Calculated properties

DFT-r2SCAN predicts that ordered Cs<sub>0.2</sub>K<sub>0.8</sub>H [C2/m] (biaxially strained by -0.5% in the (001) plane) has an atomic volume of 24.4 Å3/atom.

DFT-PBEsol predicts that ordered TiPtSn<sub>0.25</sub>Si<sub>0.75</sub> [I-42m] has an atomic volume of 17.3 Å3/atom.

When unstrained NbLiO2 (P63/mmc) is measured, a = 2.9, c = 10.46 Å (experimental value quoted from earlier work). DFT-r2SCAN predicts that NbLiO<sub>2</sub> [P6<sub>3</sub>/mmc] (+2% [11-20] uniaxial strain) has a lattice parameter a of 2.906 Å, a unit-cell parameter c of 10.39 Å, a crystal density of 5.690 g/cm3, a mean distance to the closest neighbouring atom of 2.098 Å, a min. O–1NN distance of 2.089 Å and a largest O–ligand distance in the first coordination shell of 2.150 Å.

AM05 gives Co<sub>6</sub>RuFe<sub>2</sub>La<sub>3</sub> [C2/m] a density of states within about 0.4 eV of the Fermi energy of 1.169 states/eV per atom, a spin polarization near the Fermi level of -33.69 % and a largest local magnetic moment (spin contribution) of 2.201 μ_B.

DFT-r2SCAN gives MgCdSe2 [R3m] (remark: doubtful) a lattice contribution to the c-axis thermal conductivity at 300 K of 6.810 W/(m·K).

DFT-PBEsol gives GaTi<sub>4</sub>C<sub>2</sub>P [P-6m2] a bulk modulus B<sub>0</sub> of 167 GPa.

DFT (LDA) predicts that 3R-GaSe (shear strain of +1.5% between the [11-20] and [1-100] directions) has an energy difference ΔE with respect to the unstrained lattice of 0.639 meV atom⁻¹ and a shear stress of 0.575 GPa.

DFT-HSE06 gives Al<sub>4</sub>RhLaSi<sub>2</sub> [P4/mmm] a calculated band gap E<sub>g</sub> of 0.00 eV.

PET-OMAD-S+D3(BJ) (machine-learned potential) predicts that Na<sub>2</sub>KSbS<sub>2</sub>Se<sub>2</sub> [Fmm2] has an isotropic shear modulus μ (Hill approximation) of 15.28 GPa, an aggregate Young's modulus Y (VRH) of 38.00 GPa, an ω<sub>max</sub>(Γ) of the simulation cell of 371.6 cm-1, a VRH Poisson's ratio of 0.243, a polycrystalline longitudinal elastic wave velocity v<sub>l</sub> of 3.485 km s⁻¹ and a polycrystalline transverse sound velocity of 2.030 km s⁻¹.

In experiments on In0.8Ga0.2As (alloy, zinc blende, F-43m), the band gap is 0.51 eV (film, 300 K, photoluminescence). HSE12s gives ordered In<sub>0.8</sub>Ga<sub>0.2</sub>As [Imm2] (-2% [100] uniaxial strain) a calculated band gap E<sub>g</sub> of 0.52 eV.

DFT-PBEsol gives SnMgLi<sub>2</sub>Se<sub>4</sub> [I-4] an atomic volume of 25.4 Å3/atom.

DFT-PBEsol gives Be8Se7O [P3m1] a total (electronic + ionic) dielectric constant of 8.9.

DFT-r2SCAN predicts that AuNaI<sub>2</sub> [P6<sub>3</sub>/mmc] has a total (electronic + ionic) dielectric constant of 4.6.

DFT-HSE06 gives MgZn4SSe4 [I-4m2] (+2% uniaxial strain along [001]) a wavenumber of the lowest-lying optical phonon at the Brillouin zone centre (negative if imaginary) of 49.50 cm-1.

MACE-MPA-0 (machine-learned potential) predicts that Co3Ga2Ge [Cmmm] (+2.4% shear strain between [100] and [001]) (remark: without LO-TO splitting) has a highest-frequency Γ mode without LO–TO splitting of 247 cm-1.

DFT-r2SCAN predicts that SnCd<sub>4</sub>Se<sub>2</sub>Te<sub>3</sub> [R3m] has a formation energy from the elements of -0.47 eV per atom.

PET-OMAD-S (machine-learned potential) gives RbLiWO4 [I-4] (-3.6% uniaxial strain along [001]) an atomic volume of 18.1 Å3/atom.

DFT-HSE06 predicts that ordered Cd<sub>0.25</sub>Zn<sub>0.75</sub>Te<sub>0.5</sub>Se<sub>0.5</sub> [Pmm2] has a calculated band gap E<sub>g</sub> of 1.59 eV.

DFT-r2SCAN gives CoZr<sub>6</sub>Se<sub>2</sub> [P-62m] a resistivity ρ at 300 K of 44.2 μΩ cm.

revTPSS predicts that Al<sub>3</sub>CuMg<sub>3</sub>Ge<sub>2</sub> [P-62m] has a calculated band gap E<sub>g</sub> of 0.00 eV.

DFT-HSE06 gives BiLaO<sub>4</sub> [C2/c] a calculated E<sub>g</sub> (direct) of 2.694 eV.

DFT-r2SCAN predicts that ZnPtMg<sub>2</sub> [P4/mmm] has an atomic volume of 16.1 Å3/atom.

DFT-PBEsol gives AgYSi [P6<sub>3</sub>mc] (lattice parameters set to YAgGe values) a product of resistivity and electron mean free path along the c direction of 115.2 10⁻¹⁶ Ω m².

DD-RSH-CAM predicts that Nb<sub>2</sub>SrBa<sub>2</sub>O<sub>8</sub> [R-3m] (lattice parameters set to Ba<sub>2</sub>SrV<sub>2</sub>O<sub>8</sub> values) has a calculated band gap E<sub>g</sub> of 7.61 eV.